Simulation summary

| crystal | symmetry | case | method | remark | result | experimental value |
|---|---|---|---|---|---|---|
| PbZn3Te4 | R3m | - | PBEsol | - | reciprocal of the direction-averaged inverse hole effective mass 0.411 m_e | - |
| triclinic SO2 (sulfur dioxide) | P1, #1 | under 0.5 GPa | PET-MAD-S 1.6+D3(BJ) (machine-learned potential) | without LO-TO splitting | highest-frequency Γ mode without LO–TO splitting 1308 cm-1 | SO2 (Aea2) at ambient pressure: highest zone-centre phonon = 1322 cm⁻¹ (infrared absorption) |
| orthorhombic Ni5Al | Cmmm, #65 | - | HSE06 | - | magnetization M 0.5 μ_B/atom | - |
| orthorhombic TiVIr2O8 | Immm, #71 | - | r2SCAN | - | magnetization M 0.0 μ_B/atom | - |
| rhombohedral Li7TaO6 | R3, #146 | +1.2% uniaxial strain parallel to [0001] | AM05 | - | strain energy per atom 0.520 meV atom⁻¹; axial stress under uniaxial loading (tensile positive) 1.665 GPa | - |
| CaF2-type platinum dialuminide | - | -1.2% uniaxial strain parallel to [001] | HSE12s | - | min. optical phonon freq. at Γ (imag. as negative) 237.1 cm-1 | - |
| hexagonal ScAgO2 | P63/mmc, #194 | under 8 GPa | PBEsol | - | volume 13 Å³/atom | - |
| orthorhombic YNiB2 | Amm2, #38 | under 4 GPa | r²SCAN+rVV10+SOC | - | DOS within ~0.2 eV of E_F 0.582 states/eV per atom; average band velocity magnitude at E_F 2.818 10⁵ m/s | - |
| Sr2Au | Pnnm | - | OFR2 | - | volume 40 Å³/atom | - |
| monoclinic Sc4AsSb2Bi | P2/m, #10 | (001) plane strained biaxially by -2.4% | r2SCAN | - | volume 24 Å³/atom | - |
| Ir3In | Pm-3m | - | optB86b-vdW | - | incompressibility 263 GPa | - |
| InGa2AlAs3P | Cm | - | r2SCAN | - | computed band-gap energy 1.2 eV | - |
| orthorhombic InGa3Al2N6 | Pmm2, #25 | - | PBEsol | - | isotropically averaged refractive index n(λ → ∞) 2.415 | - |
| La3PdAl3Si2 | P-62m | - | PBEsol+DMFT | - | largest persistent d-electron local moment in the paramagnet 0.010 μ_B; largest instantaneous d-electron local moment 0.768 μ_B; ratio of the quasiparticle effective mass to the band mass 1.004 | - |
| monoclinic HfTaW4C4 | P2/m, #10 | - | HISS | - | volume 12 Å³/atom | - |
| rhombohedral ZrInSeS | R3m, #160 | - | PBEsol | without LO-TO splitting | highest-frequency Γ mode without LO–TO splitting 303 cm-1 | - |